Calculated properties

crystal  symmetry  system  functional  remark  result  experiment
sodium antimonate (NaSbO3)  R-3c  compare: structure  LDA against the same structure  -  total energy in the local density approximation minus that of the lower structure in the attempt's report 53 meV per atom  -
orthorhombic copper monotelluride  -  -  HSE  -  mass density 6.50 g/cm3  density 7.09 g/cm³ (orthorhombic, 298 K)
scandium monosulfide (ScS)  P63/mmc  -  r²SCAN  -  volume 18.0 Å³ per atom  ScS (Fm-3m): volume 17.23 Å³/atom (diffraction)
BAsH2  P213  -  r²SCAN  -  volume 10.8 Å³ per atom  -
Cu2Sb-type dimanganese antimonide  -  -  r2SCAN+rVV10  -  volume 18.3 Å³ per atom  volume 18.17 Å³/atom (diffraction)
V3O5F  Pmn21  -  r2SCAN+U+rVV10  -  largest atom-resolved magnetic moment 1.38 μB; energetic preference for ferromagnetism over the lowest-lying alternative ordering 32 meV per magnetic atom  -
NaGeVO4  Pnma  -  r2SCAN+U  -  mass density 3.98 g/cm3; energy relative to the most stable decomposition products 49 meV per atom  -
rocksalt tin monoselenide  -  -  optB86b-vdW  -  net spin moment 0.00 Bohr magnetons per atom  -
MgK2C4  I-42d  -  r²SCAN  -  E_form 0.16 eV/atom  -
ZnNi9Ta2  P-3m1  -  r²SCAN  -  mass density 11.34 g/cm3; energy relative to the most stable decomposition products 18 meV per atom; atomisation energy per atom 5.21 eV/atom; total DOS at the Fermi energy 0.12 per eV per atom  -
RhMn2Ge  F-43m  -  r²SCAN  the magnetic order is undecided  largest atom-resolved magnetic moment 3.81 μB; μ_0M_s 0.07 T; magnitude of the spin polarization at the Fermi level 28 %; energetic preference for ferromagnetism over the lowest-lying alternative ordering -148 meV per magnetic atom  -
PbGa3Ba2H3  P3m1  -  r²SCAN  -  net spin moment 0.00 Bohr magnetons per atom  -
InAuHf  F-43m  -  GGA-PBEsol  -  E_form -0.44 eV/atom  -
PdK2Te2  Immm  -  r2SCAN with spin-orbit coupling  -  r2SCAN+SOC band gap 0.55 eV  -
slaked lime-II  -  -  r2SCAN+rVV10  -  net spin moment 0.00 Bohr magnetons per atom  -
ZnSb2O6  P42/mnm  -  GGA-PBE  -  mass density 6.32 g/cm3; energy relative to the most stable decomposition products -107 meV per atom; atomisation energy per atom 4.16 eV/atom  density 6.64 g/cm³ (ordonezite)